At the r²SCAN+rVV10 level, ordered Si0.5Ge1.5N2O (space group P1, no. 1) (+4.5% biaxial strain in the (001) plane, other dimensions held) shows a hole conductivity effective mass (directional harmonic mean) of 3.224 m_e.
According to r²SCAN+D3(BJ), C6H4ClBi3 (space group P-1) has a hole conductivity effective mass (directional harmonic mean) of 0.553 m_e.
According to GLLB-SC, AgAuZnSiS4 (space group I-4) (+2% biaxial strain in the (001) plane, other dimensions held) (remark: doubtful) has a hole conductivity effective mass (directional harmonic mean) of 1.050 m_e.
At the GGA-PBEsol level, KTlInF7 (space group Imma) (Imm2 order with 0% unlike pairs) (remark: doubtful) shows a hole conductivity effective mass (directional harmonic mean) of 3.816 m_e.
At the r²SCAN level, VSc2PO8 (space group I-4m2, no. 119) (at 1.5 GPa) shows a hole conductivity effective mass (directional harmonic mean) of 5.184 m_e.
Experimentally, ZnP2 (P21/c) at ambient pressure has a hole mass of 4.27 m_e (along a, exciton reflectivity and transmission spectra). At the r²SCAN level, ZnP2 (space group Pna2_1, no. 33) (at 5 GPa) shows a hole conductivity effective mass (directional harmonic mean) of 0.392 m_e.
At the GGA-PBEsol level, PbCs2F2Br4 (space group I4/mmm, no. 139) (remark: doubtful) shows a hole conductivity effective mass (directional harmonic mean) of 0.995 m_e.
According to SCC-DFTB+LJ (tight binding), C26H26S2 (space group P-1, no. 2) has a hole conductivity effective mass (directional harmonic mean) of 4.237 m_e.
According to optB88-vdW, NaSbO3 (space group Cmcm, no. 63) (-1% uniaxial strain along [010]) (remark: doubtful) has a hole conductivity effective mass (directional harmonic mean) of 1.577 m_e.
At the r²SCAN level, CO2-III (at 6 GPa) shows a hole conductivity effective mass (directional harmonic mean) of 2.137 m_e.
At the r²SCAN level, BiLaCa2O6 (space group C2/m, no. 12) shows a hole conductivity effective mass (directional harmonic mean) of 1.570 m_e, a Hill-averaged shear modulus GH of 48.38 GPa, a VRH Young's modulus of 128.2 GPa, a Hill-averaged Poisson ratio of 0.325 and a longitudinal acoustic velocity (polycrystalline average) of 5.719 km s⁻¹.
According to r²SCAN, ordered Mg0.5Hg0.25Zn0.25S (space group P3m1, no. 156) has a hole conductivity effective mass (directional harmonic mean) of 0.509 m_e.
According to MS-B86bl, ordered Rb0.5Na0.5BaP (space group P-4m2, no. 115) has a hole conductivity effective mass (directional harmonic mean) of 1.339 m_e.
At the GGA-PBEsol level, Y2SrTe4 (space group P2/m, no. 10) shows a hole conductivity effective mass (directional harmonic mean) of 0.299 m_e, a Hill-averaged shear modulus GH of 20.61 GPa, a VRH Young's modulus of 51.18 GPa, a Hill-averaged Poisson ratio of 0.242 and a longitudinal acoustic velocity (polycrystalline average) of 3.408 km s⁻¹.
According to GGA-PBEsol, HfTlAg3S4 (space group P-43m, no. 215) has a hole conductivity effective mass (directional harmonic mean) of 0.740 m_e, a Hill-averaged shear modulus GH of 5.81 GPa, a VRH Young's modulus of 16.65 GPa, a C11 of 67.12 GPa and a C12 of 29.20 GPa.
At the GGA-PBEsol level, BiInRb2Cl6 (space group R3, no. 146) (on the lattice of K2InBiCl6) shows a hole conductivity effective mass (directional harmonic mean) of 0.243 m_e.
According to GLLB-SC, AgHF2 (space group P6_3/mmc, no. 194) (+2.4% biaxial strain in the (0001) plane) (remark: doubtful: the differences between the cells may be largely numerical noise or rounding) has a hole conductivity effective mass (directional harmonic mean) of 3.772 m_e.
According to mBEEF, ordered Cs0.5Rb0.5MgBi (space group P4mm, no. 99) has a hole conductivity effective mass (directional harmonic mean) of 0.408 m_e.
At the GGA-PBEsol level, ordered CsCaAs0.25P0.25Sb0.5 (space group Aem2, no. 39) shows a hole conductivity effective mass (directional harmonic mean) of 2.581 m_e and an energy per atom referenced to the I4mm atomic arrangement of -3.640 meV per atom.
According to r²SCAN, Al6Si5 (space group R-3c) (-1% uniaxial strain along [0001]) has a hole conductivity effective mass (directional harmonic mean) of 0.360 m_e, a strain energy of 0.959 meV per atom and a uniaxial stress (tension positive) of -1.614 GPa.
According to GLLB-SC, Ta2SrO6 (space group P-31m, no. 162) (+1.2% biaxial strain in the (10-10) plane) (remark: doubtful) has a hole conductivity effective mass (directional harmonic mean) of 1.578 m_e.
At the PBEsol+D3(BJ) level, C20H28F2O4 (space group P2_1/c, no. 14) (remark: doubtful) shows a hole conductivity effective mass (directional harmonic mean) of 7.888 m_e.
According to PBEsol+D3, N (space group P-1, no. 2) (at 1 GPa) has a hole conductivity effective mass (directional harmonic mean) of 4.111 m_e.
According to r²SCAN, CuAlTe2 (space group Pmn21) has a hole conductivity effective mass (directional harmonic mean) of 0.428 m_e.